Computed values

Task: estimate the DFT (LDA) result for ZnGeTe<sub>2</sub> (R3m, #160).
Answer: electron effective mass m* 0.19 m0

Q: What does DFT-HSE06 give for ScPtPd<sub>2</sub> (P4/mmm, #123) (at 10 GPa)?
A: The near-Fermi-level density of states (DOS, window half-width ≈ 0.2 eV) is 0.398 states/eV per atom and the avg. Fermi velocity v<sub>F</sub> is 5.921 10⁵ m/s.

Q: What does DFT (LDA) give for HfRuCoAl (F-43m, #216)?
A: The near-Fermi-level density of states (DOS, window half-width ≈ 0.2 eV) is 0.127 states/eV per atom.

Task: estimate the DFT-r2SCAN result for BaTeF<sub>6</sub> (C2/m, #12) (on the lattice of SrTeF6) (remark: doubtful: a control may not isolate what it is meant to, or may not be quite as described).
Answer: calculated lowest direct band-gap energy E<sub>dir</sub> 4.632 eV

Task: estimate the DFT-r2SCAN result for GaAl<sub>3</sub>BAs<sub>5</sub> (R3m, #160) (+1.5% biaxial strain in the (0001) plane).
Answer: cell volume per atom 21.6 Å^3/atom

Task: estimate the MACE-MPA-0 (machine-learned potential) result for Sn<sub>2</sub>Sb<sub>2</sub>Te<sub>5</sub> (Cm, #8).
Answer: ΔE<sub>f</sub> -0.19 eV/atom

Task: estimate the vdW-DF-cx result for Mg<sub>2</sub>CdZn<sub>2</sub>Te<sub>5</sub> (R3m, #160) (remark: doubtful: it includes the strain energy of another functional's geometry).
Answer: ΔE<sub>f</sub> -0.54 eV/atom

Task: estimate the DFT-PBEsol result for InGa2BSb4 (Pm) (+3% biaxial strain in the (001) plane).
Answer: lowest q = 0 optical phonon frequency ν<sub>opt</sub> (minus sign if imaginary) 35.93 cm-1

Q: What does DFT-PBEsol give for ZrRhPdCu (Pmmm, #47) (on the lattice of ZrRhPdAu) (remark: without LO-TO splitting)?
A: The maximum zone-center phonon frequency (no LO-TO splitting) is 184 cm-1.

Task: estimate the DFT (LDA) result for TaAs<sub>2</sub> (P6<sub>4</sub>22, #181).
Answer: cell volume per atom 16.2 Å^3/atom

Task: estimate the DFT-HSE06 result for Mg3Sb2 (P-3m1) (+1.5% uniaxial strain along [0001], other dimensions held).
Answer: calculated lowest direct band-gap energy E<sub>dir</sub> 1.741 eV

Q: What does DFT-r2SCAN give for MoN<sub>2</sub> (P-6m2, #187) (-2% biaxial strain in the (0001) plane)?
A: The strain along the (0001) plane normal is 0.788 %.

Q: What does DFT-HSE06 give for La3GaO (Pm-3m)?
A: The lowest q = 0 optical phonon frequency ν<sub>opt</sub> (minus sign if imaginary) is 76.16 cm-1.

Q: What does MACE-MPA-0 (machine-learned potential) give for Mg<sub>3</sub>ZnGe<sub>8</sub> (R-3m, #166)?
A: The Voigt–Reuss–Hill shear modulus is 15.95 GPa, the aggregate Young's modulus Y (VRH) is 43.50 GPa, the second-order elastic constant C<sub>11</sub> is 77.48 GPa, the second-order elastic constant C<sub>12</sub> is 35.34 GPa, the second-order elastic constant C<sub>13</sub> is 44.42 GPa and the second-order elastic constant C<sub>33</sub> is 74.79 GPa.

Task: estimate the DFT (LDA) result for Li<sub>2</sub>ZrF<sub>6</sub> (P-31m, #162) (remark: doubtful: it includes the strain energy of another functional's geometry).
Answer: ΔE<sub>f</sub> -3.66 eV/atom

Q: What does MACE-MPA-0 (machine-learned potential) give for HfTiBS (R3m)?
A: The cell volume per atom is 14.7 Å^3/atom.

Q: What does DFT-PBEsol give for Cs<sub>2</sub>ThAu<sub>2</sub>Te<sub>4</sub> (C2/m, #12)?
A: The lowest q = 0 optical phonon frequency ν<sub>opt</sub> (minus sign if imaginary) is 19.28 cm-1.

Task: estimate the HISS+SOC result for Ti<sub>2</sub>SiGe<sub>3</sub> (Amm2, #38).
Answer: calculated energy gap 0.00 eV

Q: What does MACE-MPA-0 (machine-learned potential) give for ZnSiN<sub>2</sub> (R3m, #160) (remark: without LO-TO splitting)?
A: The maximum zone-center phonon frequency (no LO-TO splitting) is 967 cm-1.

Task: estimate the MACE-MPA-0 (machine-learned potential) result for Cu<sub>7</sub>Ag (Fm-3m, #225).
Answer: cell volume per atom 12.9 Å^3/atom

Task: estimate the DFT-PBEsol result for MgHgSn<sub>2</sub>AsP<sub>3</sub> (P1, #1).
Answer: incompressibility 60 GPa

Q: What does DFT-HSE06 give for SnBi<sub>4</sub>S<sub>7</sub> (P-3m1, #164)?
A: The calculated energy gap is 1.07 eV.

Task: estimate the DFT-r2SCAN result for Mg<sub>5</sub>Se<sub>2</sub>Te<sub>3</sub> (I-4m2, #119) (+1.6% uniaxial strain along [001], other dimensions held) (remark: without LO-TO splitting).
Answer: maximum zone-center phonon frequency (no LO-TO splitting) 300 cm-1

Q: What does DFT-PBEsol give for SrTiPt2Al (I-4m2)?
A: The ρ(300 K) is 84.2 μΩ cm.

Q: What does DFT-HSE06 give for CaZrN2 (R-3m) (+1% biaxial strain in the (0001) plane, other dimensions held)?
A: The calculated lowest direct band-gap energy E<sub>dir</sub> is 2.191 eV.

Task: estimate the DFT-r2SCAN result for Fe<sub>6</sub>Ni<sub>3</sub>Si<sub>2</sub>Ge (Imm2, #44).
Answer: average nearest-neighbor distance around Si (CN = 8) 2.438 Å

Task: estimate the DFT-HSE06 result for tetragonal calcium tin nitride (CaSnN2) (I-42d, #122).
Answer: cell volume per atom 15.8 Å^3/atom

Task: estimate the DFT-PBEsol result for ScAlO<sub>3</sub> (R-3c, #167).
Answer: ΔE<sub>f</sub> -3.27 eV/atom

Task: estimate the rVV10 result for Hf<sub>2</sub>TiSe<sub>3</sub>S<sub>3</sub> (P1, #1).
Answer: Voigt–Reuss–Hill shear modulus 23.94 GPa, aggregate Young's modulus Y (VRH) 59.28 GPa, maximum phonon frequency at Γ (simulation cell) 303.9 cm-1, formation energy referenced to the R-3 phases of Hf<sub>2</sub>TiSe<sub>6</sub> and Hf<sub>2</sub>TiS<sub>6</sub> 1.130 meV/atom and Voigt-Reuss-Hill Poisson ratio ν<sub>VRH</sub> 0.238

Q: What does DFT-r2SCAN give for Sr<sub>2</sub>Pd<sub>2</sub>Ag (Immm, #71) (+2.25% shear strain between [010] and [100])?
A: The lowest q = 0 optical phonon frequency ν<sub>opt</sub> (minus sign if imaginary) is 70.88 cm-1.

Experimentally, SiSe2 (Ibam) at ambient pressure has a volume of 28.25 Å³/atom (diffraction).
Q: What does r²SCAN+D3(BJ) give for orthorhombic SiSe2 (Ibam) (at 2 GPa)?
A: The cell volume per atom is 25.0 Å^3/atom.

Task: estimate the MACE-MPA-0 (machine-learned potential) result for TaCr2Mn (F-43m).
Answer: lowest q = 0 optical phonon frequency ν<sub>opt</sub> (minus sign if imaginary) 205.2 cm-1